GGA-PBE gives the (001) surface of CaZnF4 (I41/a) (11.2 Å film) a calculated minimum direct energy gap of 4.948 eV.

HSE06@PBE gives a sheet of WMoSe4 (C2/m) (2 layers) a calculated minimum direct energy gap of 1.828 eV. Experimentally, bulk WMoSe4 (alloy, P63/mmc) has a smallest direct gap of 1.6 eV (80 K, reflectance).

r2SCAN+D3(BJ) gives a (11-20)-oriented surface of rhombohedral tetraaluminium tricarbide (R-3m) (t_film = 6.7 Å) a calculated minimum direct energy gap of 1.940 eV.

HSE06@PBE gives a (100)-oriented surface of Cd3SeS2 (Imm2) (t_film = 6.3 Å) a calculated minimum direct energy gap of 2.519 eV.

LDA gives a 2D slab of diantimony tritelluride (R-3m) (number of layers: 2) a calculated minimum direct energy gap of 0.406 eV.

rev-vdW-DF2 gives a sheet of TlF-I (P4/nmm) (2 layers) a calculated minimum direct energy gap of 3.275 eV.

PBE0@PBE gives the (11-20) surface of GaAl2P3 (P3m1) (3.9 Å film) a calculated minimum direct energy gap of 3.679 eV.

HSE06@PBE predicts that RbKGeF6 (P3m1) has a calculated minimum direct energy gap of 8.118 eV.

GGA-PBEsol gives a (100) thin film of silicon(IV) oxide (roughly 8 Å in thickness, outermost O sites occupied by S) a calculated minimum direct energy gap of 1.424 eV.

HSE06@PBE predicts that WSeS (C2/m) has a calculated minimum direct energy gap of 1.860 eV. Experiment gives WSeS (alloy, P63/mmc) an optical gap of 1.77 eV (1 layer, micro-photoluminescence peak).

HSE06@PBE gives the (10-10) surface of wurtzite InP (P63mc) (10.9 Å film) a calculated minimum direct energy gap of 1.536 eV. Experimentally, InP (wurtzite, P63mc) has a band gap of 1.49 eV (nanostructure, 10 K, transient Rayleigh scattering).

HSE06@PBE gives the (110) surface of HfSnS4 (Imma) (5.1 Å film) a calculated minimum direct energy gap of 2.213 eV.

PBE0@PBE predicts that the (11-20) surface of Al2O3 (R-3) (9.6 Å film) has a calculated minimum direct energy gap of 6.233 eV. In experiments on bulk Al2O3 (hR10, R-3c), the band gap is 8.7 eV (ceramic, >99% purity).

HSE06@PBE predicts that a (10-11)-oriented surface of corundum-type gallium sesquioxide (t_film = 4.1 Å) has a calculated minimum direct energy gap of 4.066 eV. In experiments on bulk Ga2O3 (corundum, R-3c), the smallest direct gap is 5.32 eV.

PBE+D3 gives a 2D slab of In3Ga3S2Se4 (Cm) (number of layers: 2) a calculated minimum direct energy gap of 1.386 eV.

r2SCAN+D4 gives MgSbSe3 (R-3) a calculated minimum direct energy gap of 1.595 eV.

HSE06@PBE predicts that a (110)-oriented surface of ordered Ba0.5Sr0.5O (P4/mmm) (t_film = 8.2 Å) has a calculated minimum direct energy gap of 3.183 eV.

GGA-PBEsol predicts that a (100)-oriented surface of Cd2ZnS2Se (I-4m2) (t_film = 6.1 Å) has a calculated minimum direct energy gap of 1.542 eV.

HSE06@PBE predicts that wurtzite zinc monoxide (P63mc) has a calculated minimum direct energy gap of 2.457 eV. When it is measured, the band gap is 3.2 eV (wurtzite).

LDA gives ordered Sn0.5Ge0.5Bi2Te4 (P-1) a calculated minimum direct energy gap of 0.391 eV.

GGA-PBE predicts that a (100)-oriented surface of ordered InP0.4As0.4Sb0.2 (Imm2) (t_film = 8.7 Å) has a calculated minimum direct energy gap of 0.927 eV.

HSE06@PBE gives tin(II) oxide (Pmn21) a calculated minimum direct energy gap of 2.575 eV. As measured, SnO (P4/nmm) has a smallest direct gap of 2.27 eV.

r²SCAN predicts that a (001)-oriented surface of rocksalt lead monotelluride (t_film = 16.1 Å) has a calculated minimum direct energy gap of 1.172 eV. When bulk PbTe (rocksalt, Fm-3m) is measured, the smallest direct gap is 0.32 eV (300 K, direct).

HSE predicts that the (110) surface of chalcopyrite AgAlS2 (I-42d) (9.9 Å film) has a calculated minimum direct energy gap of 3.223 eV. Experiment gives bulk AgAlS2 (chalcopyrite, I-42d) a band gap of 3.13 eV.

RPBE+D3 predicts that a (11-20)-oriented surface of ordered Cd0.5Zn0.5S (R3m) (t_film = 7.9 Å) has a calculated minimum direct energy gap of 2.142 eV.

GGA-PBEsol predicts that a (11-20)-oriented surface of SrAl2Si2 (P-3m1) (t_film = 4.2 Å) has a calculated minimum direct energy gap of 0.902 eV.

HSE predicts that a (010)-oriented surface of In2GaAs2Sb (Cm) (t_film = 8.6 Å) has a calculated minimum direct energy gap of 1.557 eV.

GGA-PBEsol predicts that a (100)-oriented surface of ordered AlP0.6As0.4 (Imm2) (t_film = 5.9 Å) has a calculated minimum direct energy gap of 0.487 eV.

LDA predicts that a (0001)-oriented surface of GaInO3 (R-3) (t_film = 4.7 Å) has a calculated minimum direct energy gap of 1.450 eV. As measured, bulk GaInO3 (β-Ga2O3 type, C2/m) has a band gap of 3.3 eV (approximate).

LDA predicts that the (010) surface of Pb2ZrTiO6 (Amm2) (8.0 Å film) has a calculated minimum direct energy gap of 2.519 eV.

HSE06@PBE gives wurtzite aluminium nitride (P63mc) a calculated minimum direct energy gap of 5.721 eV. Measurements on it find a band gap of 6.1 eV (wurtzite, single crystal, 1.7 K, optical reflectance plus estimated exciton binding energy).

PBEsol+D3(BJ) predicts that a (11-20)-oriented surface of In2NP (P3m1) (t_film = 7.6 Å) has a calculated minimum direct energy gap of 0.730 eV.